Task: estimate the WC result for InGaAs2 (Cmmm).
Answer: calculated energy gap 0.00 eV
Experiment gives Ga0.5In0.5As (alloy, F-43m) a band gap of 0.72 eV (polycrystal, 300 K, direct, n = 5e16 to 2.5e18 cm-3, photoconductivity).

Q: What does hybrid DFT (HSE06) give for pyrochlore Lu₂Ru₂O₇?
A: The magnetization M is 0.36 μB per atom.

Q: What does DFT (r2SCAN) give for Mg2Cd2SSe3 (P3m1)?
A: The C13 is 38.04 GPa, the C33 is 83.92 GPa, the C44 is 14.60 GPa, the ν_H is 0.359, the longitudinal wave velocity of the polycrystalline aggregate is 4.221 km s⁻¹ and the polycrystalline shear wave velocity is 1.981 km s⁻¹.

Task: estimate the hybrid DFT (HSE06) result for rhombohedral ScIn₂Ga₂N₅ (R3m).
Answer: lattice constant a 3.372 angstrom, unit-cell parameter c 41.54 angstrom, crystal density 5.895 g/cm3 and ⟨d_NN⟩ 2.030 angstrom

Q: What does HSE12 give for trigonal RuCoPt₂Al₆ (P3m1)?
A: The calculated energy gap is 0.00 eV.

Task: estimate the DFT (LDA) result for cubic BaPbHf₂O₆ (Fm3̄m).
Answer: mean atomic volume 13.7 Å³/atom

Q: What does MACE-MPA-0 (machine-learned potential) give for rhombohedral K₂InBiBr₆ (R3)?
A: The softest optical mode frequency at q = 0 (negative if unstable) is 35.33 1/cm.

Q: What does rSCAN give for hexagonal cadmium selenide (CdSe) (P6₃/mmc) (initial structure: C2/m) (remark: doubtful: it includes the strain energy of another functional's geometry)?
A: The E_form is -0.65 eV atom⁻¹.
As measured, CdSe (P63mc) has a formation enthalpy of -144.4 kJ/mol (298 K, third-law analysis of optical vapour pressures and published emf data).

Task: estimate the WC result for tetragonal BaRuPF (P4/nmm).
Answer: DOS within ~0.2 eV of E_F 0.300 states/eV per atom

Task: estimate the DFT (r2SCAN) result for tetragonal sodium carbide (NaC) (I4₁/acd).
Answer: calculated energy gap 3.69 eV

Q: What does hybrid DFT (HSE06) give for monoclinic Si₂H₂Cl₄ (P2₁/c) (uniaxial strain ε = +1.5% along [001])?
A: The calculated energy gap is 5.81 eV.

Task: estimate the DFT (PBEsol) result for tetragonal Nb₈Re (I4/mmm).
Answer: C33 296.4 GPa, C44 26.83 GPa, ν_H 0.409, longitudinal wave velocity of the polycrystalline aggregate 5.017 km s⁻¹, polycrystalline shear wave velocity 1.970 km s⁻¹ and Debye temperature from elastic constants 258.1 K